IrRu3O8 [Cmmm, No. 65] by WC => density of electronic states g(E) within roughly 0.4 eV on either side of the Fermi level 0.550 states/eV per atom
ordered Ge0.5Sn0.5O2 [Cmmm, No. 65] by MS2 => lowest ω_opt(Γ) (< 0 if imaginary) 123.5 cm^-1
rock-salt CsF [Fm-3m], at 4 GPa by DFT-PBEsol => theoretical minimum direct band gap 5.382 eV
SnHfSi2O8 [I-4m2, No. 119] by HSE06@PBE => theoretical minimum direct band gap 4.758 eV
BaGeF2I2 [R-3m] by DFT (LDA) (remark: doubtful: it includes the strain energy of another functional's geometry) => formation energy -1.76 eV per atom
ordered Ga1.5Al0.5O3 [Cm, No. 8], -1.5% [001] uniaxial strain by DFT-PBE => unit-cell edge length a 12.40 Å, lattice parameter b 3.038 Å, unit-cell edge length c 5.751 Å, calculated density 5.235 g/cc, average nearest-neighbor distance ⟨dNN⟩ 1.874 Å, shortest O nearest-neighbour distance 1.846 Å
ordered Zr2Ga0.5Al0.5C [P-6m2, No. 187] by SevenNet-0 (machine-learned potential) (remark: without LO-TO splitting) => highest Γ-point phonon frequency 499 cm^-1
Sn2AgIrHf2 [R3m, No. 160], +0.8% [1-100] uniaxial strain by PET-OMat-S+D3(BJ) (machine-learned potential) => volume per atom 21.5 A^3/atom
HfW2TiO8 [Cmmm], +0.5% uniaxial strain along [001] by SevenNet-l3i5 (machine-learned potential) (remark: doubtful: it relaxed to a cell whose proportions differ from the given one's by over 8%) => elastic strain energy 0.215 meV per atom, uniaxial stress (+ tensile, − compressive) 1.147 GPa
CoIrSi2 [Pmn21, No. 31] by r2SCAN+rVV10 (remark: doubtful: it includes the strain energy of another functional's geometry) => formation energy -0.57 eV per atom
Co4Rh [I4/mmm, No. 139] by DFT-PBEsol => unit-cell edge length a 2.541 Å, unit-cell edge length c 17.25 Å, calculated density 10.10 g/cc, average nearest-neighbor distance ⟨dNN⟩ 2.450 Å
ordered Sn0.125Ge0.625Si0.25 [R3m, No. 160], -0.75% (0001) biaxial strain by DFT (LDA) => density of electronic states g(E) within roughly 0.2 eV on either side of the Fermi level 0.049 states/eV per atom, elastic strain energy 1.393 meV per atom, average in-plane stress (σxx + σyy)/2 (tensile > 0) -1.279 GPa
MnTi2CN2 [P3m1, No. 156] by MACE-MPA-0 (machine-learned potential) => second-order elastic constant C44 144.4 GPa
ordered In1.5Al1.5N2As [P3m1, No. 156] by DFT-PBEsol => formation energy -0.25 eV per atom
ordered MoSe0.5Te1.5 [P3m1, No. 156], -2% [0001] uniaxial strain by rVV10 => lowest ω_opt(Γ) (< 0 if imaginary) 26.33 cm^-1
L10 NiFe by PET-OMat-S (machine-learned potential) => volume per atom 11.2 A^3/atom; vs lab value: volume = 11.49 Å³/atom (diffraction)
AlGaO3 [R-3, No. 148], -0.8% (0001) biaxial strain by PBEsol+D3 => elastic strain energy 1.817 meV per atom, average in-plane stress (σxx + σyy)/2 (tensile > 0) -4.036 GPa
ordered SnSe0.5Te0.5 [P4mm, No. 99] by MACE-MPA-0 (machine-learned potential) (remark: doubtful: it includes the strain energy of another functional's geometry) => formation energy 0.13 eV per atom
ordered SnS0.5Se0.5 [Amm2, No. 38], -1% (001) biaxial strain by rev-vdW-DF2 => longest Se–neighbour distance in the first coordination sphere 2.939 Å, strain along the (001) plane normal 0.311 %
Pt2Ca [Fd-3m, No. 227], in the unit cell of CaAl2 by DFT-r2SCAN => average nearest-neighbor distance ⟨dNN⟩ 2.986 Å, avg. NN distance at the Pt site (6 neighbors) 2.824 Å
Ge2SiN4 [Cc, No. 9], -1.2% (001) biaxial strain by PET-OMAD-S+D3(BJ) (machine-learned potential) => elastic strain energy 4.368 meV per atom, average in-plane stress (σxx + σyy)/2 (tensile > 0) -5.606 GPa
ordered In2S1.5Te1.5 [C2/m, No. 12], -1% (100) biaxial strain by rVV10 => volume per atom 28.5 A^3/atom
calcite-type VBO3 [R-3c], spins alternating (0001) planes by rSCAN => largest local spin magnetic moment μ_spin 1.792 μB
LuYAl2O6 [R32], +0.5% biaxial strain in the (10-10) plane by PET-MAD-S 1.6 (machine-learned potential) (remark: doubtful: the cells may differ in a second way, such as a distortion that only some of them made, so their differences needn't come from the stated change) => volume per atom 10.0 A^3/atom
ordered Sr0.5Ca0.5TiO3 [P4/mmm, No. 123] by DFT-PBEsol => formation energy -3.24 eV per atom
GdLuO3 [P3m1] by MACE-MPA-0 (machine-learned potential) => B0 152 GPa
HgPbSSe [P63mc, No. 186] by rev-vdW-DF2 => formation energy -0.27 eV per atom
MnLi2O2F [Cc, No. 9], (001) in-plane biaxial strain of +2%, no out-of-plane cell relaxation by DFT-PBEsol => average nearest-neighbor distance ⟨dNN⟩ 1.952 Å, shortest O nearest-neighbour distance 1.901 Å, longest O–neighbour distance in the first coordination sphere 2.342 Å
ordered Si0.5Ge0.5O2 [P21/c, No. 14] by DFT-r2SCAN => directional harmonic mean hole mass ⟨1/mh*⟩⁻¹ 1.282 mₑ
ScLaSi2O7 [C2, No. 5] by DFT-PBEsol (remark: doubtful) => directional harmonic mean hole mass ⟨1/mh*⟩⁻¹ 2.027 mₑ
rutile TiO2 [P42/mnm, No. 136], +3% (100) biaxial strain by PBE0 => theoretical energy gap 4.02 eV; vs lab value: unstrained TiO2 (rutile, P42/mnm): band gap = 3.0 eV (bulk)
NiTiSi2 [P4/mmm, No. 123], +1% (001) biaxial strain by DFT-PBEsol => unit-cell edge length a 3.814 Å, unit-cell edge length c 3.471 Å, calculated density 5.351 g/cc, average nearest-neighbor distance ⟨dNN⟩ 2.578 Å, shortest Si nearest-neighbour distance 2.578 Å, longest Si–neighbour distance in the first coordination sphere 2.697 Å